Crystal, Space group, System, Theory, Remark, Result, lab value
Heusler Co₂FeGa, -, -, DFT-PBEsol, -, E_form -0.2 eV per atom, "formation enthalpy = -103.2 kJ/mol (powder, 298 K, high-temperature direct synthesis calorimetry)"
VCl₃ (vanadium trichloride), R-3, -, vdW-DF-cx, -, volume per atom 22 Å³ per atom, volume = 22.62 Å³/atom (diffraction)
magnetite (triiron tetraoxide), -, -, BLYP, -, "sound velocity, longitudinal 6.81 km/s; S-wave velocity V_S 3.34 km/s; Debye temperature 502 K", "longitudinal speed of sound = 7157 m/s (magnetite, inverse spinel, single crystal, isotropic average from single-crystal constants, GHz ultrasonic interferometry), transverse speed of sound = 3407 m/s (magnetite, inverse spinel, single crystal, isotropic average from single-crystal constants, GHz ultrasonic interferometry), Debye temperature = 548 K (298 K, IR absorption)"
TiBe12, I4/mmm, -, optB88-vdW, -, single-crystal elastic constant C33 297 GPa; single-crystal elastic constant C44 123 GPa; single-crystal elastic constant C66 115 GPa, -
Ca₃Al₂Si₃O₁₂ garnet, -, -, rVV10, -, isotropic shear modulus 99.4 GPa; isotropic Young's modulus 247 GPa; orientation-averaged Poisson's ratio 0.240; single-crystal elastic constant C11 299 GPa; single-crystal elastic constant C12 87.6 GPa; single-crystal elastic constant C13 87.6 GPa, "shear modulus = 104 GPa (garnet, 298 K), Poisson's ratio = 0.24 (grossular), C11 = 321.7 GPa (grossular, garnet, single crystal, 298 K, 99 mol% grossular), C12 = 91.2 GPa (grossular, garnet, single crystal, 298 K, 99 mol% grossular)"
hexagonal close-packed zinc metal, -, -, r²SCAN+D3, -, bulk elastic modulus 90 GPa, bulk modulus = 69.4 GPa
rhombohedral antimony(III) iodide, R-3, -, optB88-vdW, -, volume per atom 42 Å³ per atom, volume = 42.20 Å³/atom (diffraction)
CsIO₃ (caesium iodate), R3m, r2SCAN-optimized structure, "G₀W₀@r²SCAN, plus r²SCAN's shift by spin-orbit coupling", -, calculated E_g (direct) 5.32 eV, band gap = 4.2 eV (powder)
Cs₂CO₃ (dicesium carbonate), P2₁/c, -, RPBE, -, unit-cell parameter a 6.403 Å; unit-cell parameter b 10.908 Å; unit cell dimension c 8.584 Å; angle between the a and c axes 90.30 °, -
rock-salt EuTe, Fm-3m, -, rVV10, "the same as its TO mode, since it is a metal in this method", ω_LO(Γ) 114 cm⁻¹, "EuTe (phase not stated): zone-centre LO phonon = 145 cm⁻¹ (1.8 K, resonant Raman scattering)"
Heusler Co₂MnSn, -, -, vdW-DF2, -, magnetization M 1.3 μB per atom, "net moment = 1.26 μB/atom (at 5 K, by SQUID magnetometry, on a polycrystal)"
Be (beryllium), P6₃/mmc, -, LAK, -, unit-cell parameter a 2.266 Å; unit cell dimension c 3.565 Å, "a = 2.286, c = 3.584 Å (hex)"